compound, symmetry, system, theory, calculated band gap [eV], measured
Nb3Ti4Mo, "P4/mmm, no. 123", -, MGGAC, 0.00, -
TaNi2Ga, P4/mmm, -, HISS, 0.00, -
BeCd3Te4, "P-43m, no. 215", -, SCAN, 1.48, -
Mn3Ge, "Fm-3m, no. 225", -, HISS, 0.00, "Mn3Ge (phase not stated): band gap 0 eV (a metal, no gap)"
Al2LaInSi, "I4mm, no. 107", -, r2SCAN meta-GGA, 0.00, -
ZnTl2Se4, "I-4, no. 82", constrained to the ZnIn2Se4 lattice, HSE06 hybrid DFT, 1.04, -
ordered AlSb0.75P0.25, "P-43m, no. 215", -, rev-vdW-DF2, 0.79, -
scheelite-type CaMoO4, -, -, DD-RSH-CAM, 6.47, "band gap 4.76 eV (single crystal, optical absorption edge)"
half-Heusler NbIrGe, -, [111] axis strained uniaxially by +1.5%, HSE06 hybrid DFT, 1.28, -
Sn2GeSiO6, "R3, no. 146", -, SCAN+rVV10, 2.03, -
Hf5Pt3, "P-4m2, no. 115", constrained to the Ti5Pt3 lattice, HSE06 hybrid DFT, 0.00, -
CaPd2GeSi, "I4mm, no. 107", -, r2SCAN meta-GGA, 0.00, -
Lu3N2, "P-3m1, no. 164", constrained to the Sc3N2 lattice, HSE06 hybrid DFT, 0.00, -
SrAu2Zn2, "Fmmm, no. 69", -, AM05, 0.00, -
In2Al2P3As, "P3m1, no. 156", constrained to the Ga2Al2P3As lattice, DFT (PBEsol), 0.79, -
KLaIn2I6, "R3, no. 146", -, HSE06 hybrid DFT, 3.18, -
InCu3O2, "R-3m, no. 166", at p = 5 GPa, HSE06 hybrid DFT, 0.00, -
SrPbSe2, "R-3m, no. 166", -, HSE12, 2.35, -
ordered Ge0.2Si0.8C, "Imm2, no. 44", -, AK13, 2.15, -
ScTiAu4Al2, P4/mmm, -, BLYP, 0.00, -
Ca3STe2, "I4/mmm, no. 139", constrained to the Sr3STe2 lattice, DFT (PBEsol), 1.79, -
CaCN2, "R-3m, no. 166", -, DFT-LDA, 3.41, -
In2AlGaS4, "C2, no. 5", -, HSE06 hybrid DFT, 0.86, -
Hf2PtS4Se2, "C2/m, no. 12", -, DD-RSH-CAM+SOC, 1.20, -